First-principles data

PBEsol run on CrMoN₂ [P3m1, #156], -1.5% (0001) biaxial strain finished: density of states within about 0.2 eV of the Fermi level = 0.520 states/eV per atom, energy relative to the unstrained cell = 9.946 meV/atom, mean in-plane stress, positive in tension = -11.99 GPa
PET-OMat-S (machine-learned potential) run on zinc-blende ZnO, -1.5% (111) biaxial strain (remark: without LO-TO splitting) finished: highest zone-center phonon = 378 cm⁻¹; vs observed: ZnO (P63mc): highest zone-centre phonon = 552 cm⁻¹ (the silent B1 mode, at 10 K, by inelastic neutron scattering, on a single crystal)